Within DFT (LDA), Pb4SSe2Te [R3m] is found to have a V/N of 27.5 Å^3/atom.

In2Al2PAs3 [P3m1] (+1.2% biaxial strain in the (10-10) plane) was studied in hybrid DFT (HSE06) (remark: without LO-TO splitting), where its highest optical phonon frequency at Γ equals 419 cm^-1.

Ag2SeI4 [I4/m] (keeping the Ag2TeI4 lattice) was studied in r2SCAN+D3(BJ)-ATM (remark: without LO-TO splitting), where its highest optical phonon frequency at Γ equals 139 cm^-1.

B1 NaF (-1.5% equibiaxial strain in (111)) was studied in PET-OMat-S+D3(BJ) (machine-learned potential), where its strain energy per atom equals 1.686 meV atom⁻¹ and its ⟨σ_∥⟩ (tension positive) equals -1.481 GPa.

XA-type Ti2CoAl was studied in SevenNet-l3i5 (machine-learned potential), where its V/N equals 14.5 Å^3/atom.

Ni5Ag [Cmmm] (keeping the Ni5In lattice) was studied in DFT (PBEsol), where its magnetic moment equals 0.47 Bohr magnetons per atom.

Sc2AuIn [P4/mmm] was studied in HISS, where its bulk elastic modulus equals 91 GPa.

Ag7Cu [Fm-3m] was studied in DFT (r2SCAN), where its calculated bandgap energy equals 0.00 eV.

Within DFT (PBEsol), half-Heusler HfPdSn (+2.4% equibiaxial strain in (111)) is found to have a strain energy per atom of 17.71 meV atom⁻¹ and a ⟨σ_∥⟩ (tension positive) of 5.632 GPa.

Sc3Rh3Fe2CoCd3 [Imm2] was studied in optB86b-vdW, where its density of states within about 0.4 eV of the Fermi energy equals 1.013 states/eV per atom, its spin polarisation near the Fermi level equals -58.41 % and its largest on-site spin moment equals 2.176 μB.

rhombohedral Ba2BiSbO6 was studied in hybrid DFT (HSE06), where its formation energy equals -2.04 eV atom⁻¹.

Within r2SCAN+D3(BJ), SrGa2H6 [R3m] is found to have a m_e* of 0.59 m_0.

Within evGW0@PBEsol, Rb2NaIrO6 [Fm-3m] is found to have a calculated bandgap energy of 1.85 eV.

BaCo2Sn2 [I4/mmm] (keeping the BaIr2Sn2 lattice) was studied in hybrid DFT (HSE06) (remark: doubtful: the run may have ended in a false, metastable or unconverged electronic or spin state), where its lowest zone-center optical phonon frequency (negative if imaginary) equals -402.0 cm^-1.

Within DFT (PBEsol), ZrPdAg [I4mm] is found to have a formation energy of -0.49 eV atom⁻¹.

Within DFT (PBEsol), Pb3SnO6 [R-3] (uniaxial [11-20] strain of +2%, laterally clamped) (remark: doubtful) is found to have a relative permittivity ε_r (electronic contribution, averaged over directions) of 7.881 and an isotropically averaged refractive index n(λ → ∞) of 2.807.

Sc2MoB6 [P6/mmm] was studied in DFT (r2SCAN), where its stiffness matrix element C33 equals 384.7 GPa, its stiffness matrix element C44 equals 230.9 GPa, its Voigt-Reuss-Hill Poisson ratio ν_VRH equals 0.133, its isotropic aggregate V_P equals 10.44 km/s, its speed of sound (shear waves, polycrystal) equals 6.797 km/s and its Debye temperature (elastic) equals 1052 K.

Pt2CuIn [Pmmm] was studied in HISS+SOC (remark: doubtful: it includes the strain energy of another functional's geometry), where its energy difference ΔE with respect to the I4/mmm phase equals 61.95 meV atom⁻¹.

KYIn2I5Cl [P1] was studied in DFT (PBEsol), where its V/N equals 42.2 Å^3/atom.

Within rev-vdW-DF2, Nb3MoS8 [R3m] (remark: doubtful: it includes the strain energy of another functional's geometry) is found to have an excess enthalpy over a mechanical mixture of R3m MoS2 and R3m NbS2 of 4.855 meV atom⁻¹.

Within PET-OMat-S (machine-learned potential), Hf2ZrNbN4 [P4mm] is found to have a lowest zone-center optical phonon frequency (negative if imaginary) of 103.7 cm^-1.

Within DFT (PBEsol), Mo2VSi6 [C222] (keeping the Ti2VSi6 lattice) is found to have a dimensionless electron–phonon coupling λ_el-ph of 0.203 and an electronic mean free path at T = 300 K of 8.350 nm.

Within rigid-ion Morse (force field), LiNbO3-type MgTiO3 (remark: without LO-TO splitting) is found to have a highest optical phonon frequency at Γ of 822 cm^-1. As measured, MgTiO3 (R-3) has a highest zone-centre phonon of 714 cm⁻¹ (powder, 293 K, Raman spectroscopy).

Ba3SSe2 [C2/c] was studied in DFT (r2SCAN) (remark: doubtful), where its m_e* equals 0.43 m_0.